{"compound": "GeCl3F3Si", "space_group": "C2/m", "system": "at 1 GPa", "method": "r2SCAN+D3(BJ)", "electron effective mass [m₀]": 0.80}
{"compound": "rhombohedral ScY3O6", "space_group": "R3", "system": "under uniaxial strain of +1.6% in the [0001] direction, other dimensions fixed", "method": "AK13", "remark": "doubtful", "electron effective mass [m₀]": 2.18}
{"compound": "C46H54Si2", "space_group": "P-1", "system": "at 2 GPa", "method": "mBEEF", "electron effective mass [m₀]": 3.05}
{"compound": "monoclinic GaNaCl3Br", "space_group": "Cm", "system": "under uniaxial strain of -3.6% in the [010] direction, other dimensions fixed", "method": "r²SCAN", "electron effective mass [m₀]": 0.65}
{"compound": "monoclinic AlCdAgTe3", "space_group": "Cm", "system": "biaxially strained by +1.6% in the (001) plane", "method": "HSE", "electron effective mass [m₀]": 0.13}
{"compound": "rhombohedral Cd3BeS2Se2", "space_group": "R3m", "method": "r²SCAN", "electron effective mass [m₀]": 0.16}
{"compound": "Mg5Zn2Se3Te4", "space_group": "R3m", "method": "DFT-LDA", "electron effective mass [m₀]": 0.14}
{"compound": "3R-MoSe2", "system": "under uniaxial strain of +1% in the [0001] direction", "method": "LAK", "electron effective mass [m₀]": 0.59, "experimental value": "MoSe2 (1H monolayer, P63/mmc): electron mass 0.8 m_e (monolayer, temperature dependence of Shubnikov-de Haas oscillation amplitude)"}